Calculated properties

1. cubic NaSrHgBi in F-43m, cubic: rev-vdW-DF2 volume 30.3 Å³/atom
2. hexagonal AuGa in P-6m2, hexagonal: LAK volume 20.5 Å³/atom [measured: AuGa (Pnma): volume = 17.14 Å³/atom (diffraction)]
3. SnGeSi4 in P3m1, at 4 GPa: GFN1-xTB (tight binding) volume 22.8 Å³/atom
4. PbSbO2Cl in Cmcm: r2SCAN volume 19.0 Å³/atom [measured: volume = 18.69 Å³/atom (diffraction)]
5. orthorhombic Cu<sub>2</sub>SnS<sub>3</sub> in Imm2, orthorhombic: PBEsol volume 19.5 Å³/atom [measured: Cu2SnS3 (Cc): volume = 20.06 Å³/atom (293 K, diffraction)]
6. rhombohedral Sc<sub>2</sub>Pd<sub>3</sub>Sn<sub>2</sub> in R3m, rhombohedral: PBEsol volume 18.8 Å³/atom
7. tetragonal Ca<sub>2</sub>Ni<sub>3</sub>P<sub>4</sub> in P-4m2, tetragonal: PBEsol volume 15.0 Å³/atom
8. tetragonal Nb<sub>5</sub>W<sub>3</sub> in P4/mmm, tetragonal: PET-OMAD-S (machine-learned potential) volume 16.8 Å³/atom
9. Sn2HfGeN4 in Cm, +3% uniaxial strain along [010]: r²SCAN+D3(BJ)-ATM volume 15.5 Å³/atom
10. rhombohedral ordered Cd<sub>0.75</sub>Hg<sub>0.25</sub>Te in R3m, rhombohedral, uniaxially strained by +0.75% along [1-100]: PET-OMat-S (machine-learned potential) volume 36.6 Å³/atom
11. tetragonal TiSi<sub>2</sub>C<sub>3</sub> in I-4m2, tetragonal: LDA volume 11.0 Å³/atom
12. rhombohedral Al<sub>4</sub>C<sub>3</sub> in R-3m, rhombohedral, uniaxially strained by +3% along [11-20]: PET-MAD-S 1.6 (machine-learned potential) volume 11.7 Å³/atom [measured: unstrained Al4C3 (R-3m): volume = 11.42 Å³/atom (diffraction)]
13. tetragonal Ta<sub>8</sub>Al in I4/mmm, tetragonal, under biaxial strain of -1% in the (001) plane: EAM (force field) volume 18.0 Å³/atom
14. Ruddlesden–Popper Ba<sub>3</sub>Hf<sub>2</sub>S<sub>7</sub> in I4/mmm, tetragonal: r2SCAN volume 26.5 Å³/atom
15. orthorhombic ordered Cd<sub>0.25</sub>Hg<sub>0.75</sub>Te in Pmm2, orthorhombic: r2SCAN volume 35.4 Å³/atom
16. HfSn3Se8 in P-3m1: r²SCAN+D3(BJ) volume 26.2 Å³/atom
17. monoclinic Au<sub>2</sub>CdSiSeTe<sub>3</sub> in Cm, monoclinic: r²SCAN+rVV10+SOC volume 28.6 Å³/atom
18. monoclinic MgSc<sub>2</sub>HfN<sub>4</sub> in P2/m, monoclinic, uniaxially strained by +1% along [100]: r2SCAN volume 11.3 Å³/atom
19. rhombohedral TlInBi<sub>2</sub>S<sub>4</sub> in R-3m, rhombohedral, 1/1 SL: PET-OMat-S (machine-learned potential) volume 27.2 Å³/atom
20. Ta2Nb4C3N3 in P3m1: PBEsol volume 10.7 Å³/atom
21. orthorhombic Pb<sub>2</sub>HfOS<sub>3</sub> in Immm, orthorhombic: PBEsol volume 21.7 Å³/atom
22. hexagonal Zr<sub>6</sub>AgP<sub>2</sub> in P-62m, hexagonal: r2SCAN volume 19.7 Å³/atom
23. cubic ZrTe<sub>2</sub> in Fd-3m, cubic: HSE06 volume 31.9 Å³/atom
24. RhSn2 in Fm-3m: r²SCAN+rVV10 volume 21.1 Å³/atom [measured: RhSn2 (I4/mcm): volume = 19.37 Å³/atom (diffraction)]
25. cubic FrCdCl<sub>3</sub> in Pm-3m, cubic: PET-MAD-S 1.6 (machine-learned potential) volume 29.2 Å³/atom
26. cubic ZnSe in Fm-3m, cubic, under biaxial strain of +3% in the (001) plane: mBEEF volume 19.7 Å³/atom [measured: unstrained ZnSe (F-43m): volume = 22.55 Å³/atom (diffraction)]
27. AgHg2GaS4 in I-42m, +1% biaxial strain in the (001) plane: PET-OMat-S (machine-learned potential) volume 24.6 Å³/atom
28. rhombohedral HgInSbSe in R3m, rhombohedral: PBEsol volume 32.0 Å³/atom
29. M-YTaO4 in C2/c: HSE06 volume 12.2 Å³/atom [measured: YTaO4 (P2/c): volume = 12.25 Å³/atom (diffraction)]
30. monoclinic K<sub>2</sub>Cd<sub>2</sub>OSe<sub>2</sub> in C2/m, monoclinic, under biaxial strain of -3% in the (010) plane: PBEsol volume 23.7 Å³/atom
31. monoclinic Y<sub>3</sub>LuB<sub>4</sub> in Cm, monoclinic, under biaxial strain of +1.6% in the (001) plane: PBEsol volume 17.7 Å³/atom
32. orthorhombic RhCoIr$_{2}$Ba$_{2}$B$_{4}$ in C222: SCAN+rVV10 volume 16.7 Å³/atom